| compound | space group | case | functional | remark | cell volume per atom [Å³/atom] | experimental value |
|---|---|---|---|---|---|---|
| Zr3TiO8 | P-43m | (001)-plane biaxial strain: +2.4% | rigid-ion Morse (force field) | - | 11.5 | - |
| BaMg2LaFe | P4/mmm | (001)-plane biaxial strain: -1% | TM | - | 27.1 | - |
| Sc4MoIr3 | I4/mmm | - | MS1 | doubtful | 17.1 | - |
| Eu2SiN2O2 | P-3m1 | - | PBEsol | - | 15.6 | - |
| EuZnIn | Imm2 | - | PBEsol | - | 23.8 | - |
| B5N4P | I-4m2 | - | r²SCAN | - | 6.9 | - |
| TaVSi3C5 | Cm | - | PBEsol | - | 11.2 | - |
| xenon | Fmmm | - | HSE06+D3 | - | 79.0 | - |
| Ta2CrGe3C6 | P3m1 | - | MACE-MPA-0 (machine-learned potential) | - | 12.6 | - |
| potassium hexafluorouranate(IV) | P-62m | - | r²SCAN | - | 15.3 | volume 15.49 Å³/atom (diffraction) |
| Ag4Hg2Sn2SOTe6 | Cm | - | PBEsol | - | 29.5 | - |
| FeNi5 | Cmmm | - | SevenNet-l3i5 (machine-learned potential) | - | 10.9 | - |
| Cu2NiSn | P4/mmm | uniaxial strain ∥ [110]: -4.5% | PBEsol | - | 13.0 | unstrained Cu2NiSn (Fm-3m): volume 13.26 Å³/atom (diffraction) |
| Pd4Ag2ZnGa | P4/mmm | - | rMS-RPBEl | - | 15.0 | - |
| Mg2Hg3Te5 | I-4m2 | +1.6% biaxial strain in the (001) plane | SevenNet-0 (machine-learned potential) | - | 36.3 | - |
| C12H16CdN2Te8 | C2/m | - | rVV10 | - | 16.7 | - |
| Ti2Mo5Co | Pmmm | uniaxial strain ∥ [100]: +2% | PET-OMat-S (machine-learned potential) | - | 15.3 | - |
| La2CoAg | P4/mmm | - | r²SCAN | - | 24.1 | - |
| rubidium lead trichloride | R-3c | - | r²SCAN+SOC | - | 34.2 | - |
| GeSiO4 | P1 | - | r²SCAN | - | 18.5 | - |
| Hf6NO | P3 | - | r²SCAN | - | 17.2 | - |
| Cs2PbF2Br2Cl2 | Fmmm | - | PET-MAD-S 1.6 (machine-learned potential) | - | 31.7 | - |
| HfCuPb | P63/mmc | - | PET-OMat-S (machine-learned potential) | - | 19.5 | - |
| CuAuSn | I4/mmm | (001)-plane biaxial strain: +2% | SevenNet-l3i5 (machine-learned potential) | - | 19.2 | - |